First-principles data

Calculations on Pd5Cu2Au in Immm with DFT-r2SCAN yield a cell volume per atom of 14.6 Å^3/atom.
With DFT-r2SCAN, we obtain for Ag1 Ca4 Pd1 Pt2 in R$\bar{3}$m a cell volume per atom of 21.8 Å^3/atom.
With r2SCAN+rVV10, we obtain for Pb2HfS4 in Pbam a cell volume per atom of 24.5 Å^3/atom.
With r2SCAN+rVV10, we obtain for C14H12N2O in P-1 a cell volume per atom of 9.0 Å^3/atom.
With DFT-r2SCAN, we obtain for Tb in P6$_{3}$/mmc a cell volume per atom of 32.3 Å^3/atom. In the lab, Tb (Im-3m) shows a volume of 32.48 Å³/atom (diffraction).
Calculations on Au1 In1 Sr1 in P$\bar{6}$2m with DFT-r2SCAN yield a cell volume per atom of 26.4 Å^3/atom.
Calculations on NbV2Si6 in C222 with DFT-r2SCAN yield a cell volume per atom of 13.2 Å^3/atom.
With DFT-r2SCAN, we obtain for Cu1 F1 in I4$_{1}$/amd a cell volume per atom of 13.8 Å^3/atom.
Calculations on Ca2 O6 Ta1 W1 in P2$_{1}$/c with r2SCAN+U yield a cell volume per atom of 12.3 Å^3/atom.
Calculations on Mg2 Ni2 Zn1 in Immm with DFT-r2SCAN yield a cell volume per atom of 14.9 Å^3/atom.
With DFT-r2SCAN, we obtain for Na5MnS4 in Pmmn a cell volume per atom of 24.2 Å^3/atom.
With DFT-r2SCAN, we obtain for Mg3Pt3Al2 in P63/mcm a cell volume per atom of 16.5 Å^3/atom.
With r2SCAN+rVV10, we obtain for Ge2 Na3 Se6 U1 in C2/m a cell volume per atom of 24.3 Å^3/atom.
With DFT-r2SCAN, we obtain for Cr2 Pd1 Se4 in Fd$\bar{3}$m a cell volume per atom of 20.7 Å^3/atom.
Calculations on PtAu4 in Cmmm with DFT-r2SCAN yield a cell volume per atom of 17.5 Å^3/atom.
Calculations on Dy2 Ge5 Ir3 in Ibam with DFT-r2SCAN yield a cell volume per atom of 17.9 Å^3/atom.
With r2SCAN+U, we obtain for Mo1 Ni3 O10 Te2 in P2$_{1}$2$_{1}$2$_{1}$ a cell volume per atom of 13.9 Å^3/atom. In experiments on it, the volume is 13.81 Å³/atom (293 K, diffraction).
With DFT-r2SCAN, we obtain for Rh4 Si4 Y3 in Immm a cell volume per atom of 17.9 Å^3/atom.
With DFT-r2SCAN, we obtain for Ag3 Al4 In1 La2 in P$\bar{4}$m2 a cell volume per atom of 21.9 Å^3/atom.
Calculations on Cu1 In4 Pd1 in I422 with DFT-r2SCAN yield a cell volume per atom of 19.9 Å^3/atom.
Calculations on Fr4NaCl5 in R-3m with r2SCAN+rVV10 yield a cell volume per atom of 38.6 Å^3/atom.
With r2SCAN+rVV10, we obtain for C18H13ClN2O in P-1 a cell volume per atom of 9.8 Å^3/atom.
Calculations on BiSn5Te4 in I4/mmm with r2SCAN+rVV10 yield a cell volume per atom of 31.4 Å^3/atom.
With r2SCAN+rVV10, we obtain for Tl2MnTi2Se6 in C2/m a cell volume per atom of 25.1 Å^3/atom.
Calculations on Ca2 Fe7 Mn1 O24 Sr6 in Cmm2 with r2SCAN+U yield a cell volume per atom of 11.2 Å^3/atom.
Calculations on Al2 Ge2 Zr1 in Cmcm with DFT-r2SCAN yield a cell volume per atom of 17.4 Å^3/atom.
Calculations on Co1 Cu2 Ni3 in P$\bar{3}$m1 with DFT-r2SCAN yield a cell volume per atom of 10.9 Å^3/atom.
With DFT-r2SCAN, we obtain for Ag1 Au4 Nb1 in P4/mmm a cell volume per atom of 17.5 Å^3/atom.
Calculations on Am1 O6 Pa2 in P$\bar{3}$m1 with DFT-r2SCAN yield a cell volume per atom of 13.7 Å^3/atom.
Calculations on Ce1 Rb2 S4 Sr1 in P2/m with r2SCAN+rVV10 yield a cell volume per atom of 29.4 Å^3/atom.
Calculations on Mg3 Rh2 Sn2 in R$\bar{3}$m with DFT-r2SCAN yield a cell volume per atom of 18.5 Å^3/atom.
With r2SCAN+rVV10, we obtain for C16H20CoMo6N6O22 in P-1 a cell volume per atom of 10.2 Å^3/atom.